Calculated properties

## ordered Mg0.8Zn0.2Se [R3m]
r2SCAN+rVV10 results
κ_L along a at 300 K (BTE, r2SCAN): 15.06 W m⁻¹ K⁻¹
lattice thermal conductivity along the b axis at 300 K (BTE, r2SCAN): 15.06 W m⁻¹ K⁻¹
c-axis lattice thermal conductivity at 300 K from the Boltzmann transport equation with r2SCAN: 10.75 W m⁻¹ K⁻¹
thermal-conductivity-weighted median phonon mean free path at 300 K from r2SCAN BTE calculations: 69.5 nm
directionally averaged lattice thermal conductivity κ_l at 300 K for a monoisotopic composition (Peierls–Boltzmann equation, r2SCAN): 14.57 W m⁻¹ K⁻¹
r2SCAN BTE 4ph share of heat-carrying phonon scattering at T = 300 K: 16.3 %

## ZnMnAl4S8 [P-4]
r2SCAN+rVV10 results
remark: without scattering by spins
κ_L along a at 300 K (BTE, r2SCAN): 10.17 W m⁻¹ K⁻¹
lattice thermal conductivity along the b axis at 300 K (BTE, r2SCAN): 10.17 W m⁻¹ K⁻¹
c-axis lattice thermal conductivity at 300 K from the Boltzmann transport equation with r2SCAN: 11.12 W m⁻¹ K⁻¹
directionally averaged lattice thermal conductivity κ_l at 300 K for a monoisotopic composition (Peierls–Boltzmann equation, r2SCAN): 10.69 W m⁻¹ K⁻¹
r2SCAN Boltzmann-transport lattice thermal conductivity κ_l along the best-conducting direction at 300 K: 11.12 W m⁻¹ K⁻¹

## CaSi2O5 [P-1]
DFT-r2SCAN results
κ_L along a at 300 K (BTE, r2SCAN): 4.79 W m⁻¹ K⁻¹
lattice thermal conductivity along the b axis at 300 K (BTE, r2SCAN): 8.78 W m⁻¹ K⁻¹
c-axis lattice thermal conductivity at 300 K from the Boltzmann transport equation with r2SCAN: 6.69 W m⁻¹ K⁻¹
thermal-conductivity-weighted median phonon mean free path at 300 K from r2SCAN BTE calculations: 37.1 nm
directionally averaged lattice thermal conductivity κ_l at 300 K for a monoisotopic composition (Peierls–Boltzmann equation, r2SCAN): 6.76 W m⁻¹ K⁻¹
r2SCAN BTE 4ph share of heat-carrying phonon scattering at T = 300 K: 5.1 %

## NaSb [P2_1/c]
DFT-r2SCAN results
κ_L along a at 300 K (BTE, r2SCAN): 0.55 W m⁻¹ K⁻¹
lattice thermal conductivity along the b axis at 300 K (BTE, r2SCAN): 1.05 W m⁻¹ K⁻¹
c-axis lattice thermal conductivity at 300 K from the Boltzmann transport equation with r2SCAN: 0.54 W m⁻¹ K⁻¹
thermal-conductivity-weighted median phonon mean free path at 300 K from r2SCAN BTE calculations: 14.9 nm
directionally averaged lattice thermal conductivity κ_l at 300 K for a monoisotopic composition (Peierls–Boltzmann equation, r2SCAN): 0.72 W m⁻¹ K⁻¹
r2SCAN BTE 4ph share of heat-carrying phonon scattering at T = 300 K: 8.6 %

## Sc2CS [R-3m]
DFT-r2SCAN results
remark: without scattering by electrons
κ_L along a at 300 K (BTE, r2SCAN): 18.83 W m⁻¹ K⁻¹
lattice thermal conductivity along the b axis at 300 K (BTE, r2SCAN): 18.83 W m⁻¹ K⁻¹
c-axis lattice thermal conductivity at 300 K from the Boltzmann transport equation with r2SCAN: 15.49 W m⁻¹ K⁻¹
directionally averaged lattice thermal conductivity κ_l at 300 K for a monoisotopic composition (Peierls–Boltzmann equation, r2SCAN): 17.92 W m⁻¹ K⁻¹
r2SCAN Boltzmann-transport lattice thermal conductivity κ_l along the best-conducting direction at 300 K: 18.83 W m⁻¹ K⁻¹

## Li2MgGeO4 [Pmn21]
DFT-r2SCAN results
κ_L along a at 300 K (BTE, r2SCAN): 24.68 W m⁻¹ K⁻¹
lattice thermal conductivity along the b axis at 300 K (BTE, r2SCAN): 11.63 W m⁻¹ K⁻¹
c-axis lattice thermal conductivity at 300 K from the Boltzmann transport equation with r2SCAN: 19.88 W m⁻¹ K⁻¹
thermal-conductivity-weighted median phonon mean free path at 300 K from r2SCAN BTE calculations: 52.9 nm
directionally averaged lattice thermal conductivity κ_l at 300 K for a monoisotopic composition (Peierls–Boltzmann equation, r2SCAN): 19.72 W m⁻¹ K⁻¹
r2SCAN BTE 4ph share of heat-carrying phonon scattering at T = 300 K: 3.6 %

## SnSi2S6 [C2/c]
r2SCAN+rVV10 results
κ_L along a at 300 K (BTE, r2SCAN): 3.08 W m⁻¹ K⁻¹
lattice thermal conductivity along the b axis at 300 K (BTE, r2SCAN): 2.65 W m⁻¹ K⁻¹
c-axis lattice thermal conductivity at 300 K from the Boltzmann transport equation with r2SCAN: 2.71 W m⁻¹ K⁻¹
thermal-conductivity-weighted median phonon mean free path at 300 K from r2SCAN BTE calculations: 49.6 nm
directionally averaged lattice thermal conductivity κ_l at 300 K for a monoisotopic composition (Peierls–Boltzmann equation, r2SCAN): 2.86 W m⁻¹ K⁻¹
r2SCAN BTE 4ph share of heat-carrying phonon scattering at T = 300 K: 11.5 %

## Ba3Ir(CN)3 [P63/m]
DFT-r2SCAN results
κ_L along a at 300 K (BTE, r2SCAN): 1.54 W m⁻¹ K⁻¹
lattice thermal conductivity along the b axis at 300 K (BTE, r2SCAN): 1.54 W m⁻¹ K⁻¹
c-axis lattice thermal conductivity at 300 K from the Boltzmann transport equation with r2SCAN: 2.86 W m⁻¹ K⁻¹
thermal-conductivity-weighted median phonon mean free path at 300 K from r2SCAN BTE calculations: 35.2 nm
directionally averaged lattice thermal conductivity κ_l at 300 K for a monoisotopic composition (Peierls–Boltzmann equation, r2SCAN): 1.99 W m⁻¹ K⁻¹
r2SCAN BTE 4ph share of heat-carrying phonon scattering at T = 300 K: 21.1 %

## 1T-PtSe2 [P-3m1]
r2SCAN+rVV10 results
remark: without scattering by electrons
κ_L along a at 300 K (BTE, r2SCAN): 54.08 W m⁻¹ K⁻¹
lattice thermal conductivity along the b axis at 300 K (BTE, r2SCAN): 54.08 W m⁻¹ K⁻¹
c-axis lattice thermal conductivity at 300 K from the Boltzmann transport equation with r2SCAN: 3.02 W m⁻¹ K⁻¹
directionally averaged lattice thermal conductivity κ_l at 300 K for a monoisotopic composition (Peierls–Boltzmann equation, r2SCAN): 39.29 W m⁻¹ K⁻¹
r2SCAN Boltzmann-transport lattice thermal conductivity κ_l along the best-conducting direction at 300 K: 54.08 W m⁻¹ K⁻¹
observed: thermal conductivity 38.9 W/(m K) (in the basal plane, 42 nm thick flake, from Eg mode, optothermal Raman), thermal conductivity 4.6 W/(m K) (give or take 0.7, along c, at room temperature, by frequency-domain thermoreflectance, on a bulk crystal)

## strontium digermanide (SrGe2) [Pnma]
DFT-r2SCAN results
κ_L along a at 300 K (BTE, r2SCAN): 0.99 W m⁻¹ K⁻¹
lattice thermal conductivity along the b axis at 300 K (BTE, r2SCAN): 1.24 W m⁻¹ K⁻¹
c-axis lattice thermal conductivity at 300 K from the Boltzmann transport equation with r2SCAN: 1.14 W m⁻¹ K⁻¹
thermal-conductivity-weighted median phonon mean free path at 300 K from r2SCAN BTE calculations: 22.4 nm
directionally averaged lattice thermal conductivity κ_l at 300 K for a monoisotopic composition (Peierls–Boltzmann equation, r2SCAN): 1.13 W m⁻¹ K⁻¹
r2SCAN BTE 4ph share of heat-carrying phonon scattering at T = 300 K: 8.0 %

## YbZn2P2 [P-3m1]
DFT-r2SCAN results
remark: without scattering by electrons
κ_L along a at 300 K (BTE, r2SCAN): 6.83 W m⁻¹ K⁻¹
lattice thermal conductivity along the b axis at 300 K (BTE, r2SCAN): 6.83 W m⁻¹ K⁻¹
c-axis lattice thermal conductivity at 300 K from the Boltzmann transport equation with r2SCAN: 5.20 W m⁻¹ K⁻¹
directionally averaged lattice thermal conductivity κ_l at 300 K for a monoisotopic composition (Peierls–Boltzmann equation, r2SCAN): 6.51 W m⁻¹ K⁻¹
r2SCAN Boltzmann-transport lattice thermal conductivity κ_l along the best-conducting direction at 300 K: 6.83 W m⁻¹ K⁻¹

## ordered MgSe0.75S0.25 [R3m]
DFT-r2SCAN results
κ_L along a at 300 K (BTE, r2SCAN): 18.98 W m⁻¹ K⁻¹
lattice thermal conductivity along the b axis at 300 K (BTE, r2SCAN): 18.98 W m⁻¹ K⁻¹
c-axis lattice thermal conductivity at 300 K from the Boltzmann transport equation with r2SCAN: 12.90 W m⁻¹ K⁻¹
thermal-conductivity-weighted median phonon mean free path at 300 K from r2SCAN BTE calculations: 76.6 nm
directionally averaged lattice thermal conductivity κ_l at 300 K for a monoisotopic composition (Peierls–Boltzmann equation, r2SCAN): 18.22 W m⁻¹ K⁻¹
4-phonon to total scattering rate ratio τ_4ph⁻¹/τ_tot⁻¹ for heat-carrying modes at 300 K (r2SCAN): 13.7 %

## CdSnTeO6 [P312]
DFT-r2SCAN results
κ_L along a at 300 K (BTE, r2SCAN): 9.41 W m⁻¹ K⁻¹
lattice thermal conductivity along the b axis at 300 K (BTE, r2SCAN): 9.41 W m⁻¹ K⁻¹
c-axis lattice thermal conductivity at 300 K from the Boltzmann transport equation with r2SCAN: 5.31 W m⁻¹ K⁻¹
thermal-conductivity-weighted median phonon mean free path at 300 K from r2SCAN BTE calculations: 37.7 nm
directionally averaged lattice thermal conductivity κ_l at 300 K for a monoisotopic composition (Peierls–Boltzmann equation, r2SCAN): 8.21 W m⁻¹ K⁻¹
r2SCAN BTE 4ph share of heat-carrying phonon scattering at T = 300 K: 7.1 %

## InGaO3 II
DFT-r2SCAN results
κ_L along a at 300 K (BTE, r2SCAN): 24.00 W m⁻¹ K⁻¹
lattice thermal conductivity along the b axis at 300 K (BTE, r2SCAN): 24.00 W m⁻¹ K⁻¹
c-axis lattice thermal conductivity at 300 K from the Boltzmann transport equation with r2SCAN: 21.97 W m⁻¹ K⁻¹
thermal-conductivity-weighted median phonon mean free path at 300 K from r2SCAN BTE calculations: 108.2 nm
directionally averaged lattice thermal conductivity κ_l at 300 K for a monoisotopic composition (Peierls–Boltzmann equation, r2SCAN): 23.43 W m⁻¹ K⁻¹
r2SCAN BTE 4ph share of heat-carrying phonon scattering at T = 300 K: 4.0 %

## ZnCN2 [I-42d]
DFT-r2SCAN results
κ_L along a at 300 K (BTE, r2SCAN): 5.36 W m⁻¹ K⁻¹
lattice thermal conductivity along the b axis at 300 K (BTE, r2SCAN): 5.36 W m⁻¹ K⁻¹
c-axis lattice thermal conductivity at 300 K from the Boltzmann transport equation with r2SCAN: 6.47 W m⁻¹ K⁻¹
thermal-conductivity-weighted median phonon mean free path at 300 K from r2SCAN BTE calculations: 37.0 nm
directionally averaged lattice thermal conductivity κ_l at 300 K for a monoisotopic composition (Peierls–Boltzmann equation, r2SCAN): 5.82 W m⁻¹ K⁻¹
r2SCAN BTE 4ph share of heat-carrying phonon scattering at T = 300 K: 35.9 %

## Ba3In2P4 [C2/c]
r2SCAN+rVV10 results
κ_L along a at 300 K (BTE, r2SCAN): 1.70 W m⁻¹ K⁻¹
lattice thermal conductivity along the b axis at 300 K (BTE, r2SCAN): 1.61 W m⁻¹ K⁻¹
c-axis lattice thermal conductivity at 300 K from the Boltzmann transport equation with r2SCAN: 1.44 W m⁻¹ K⁻¹
thermal-conductivity-weighted median phonon mean free path at 300 K from r2SCAN BTE calculations: 47.3 nm
directionally averaged lattice thermal conductivity κ_l at 300 K for a monoisotopic composition (Peierls–Boltzmann equation, r2SCAN): 1.59 W m⁻¹ K⁻¹
r2SCAN BTE 4ph share of heat-carrying phonon scattering at T = 300 K: 11.6 %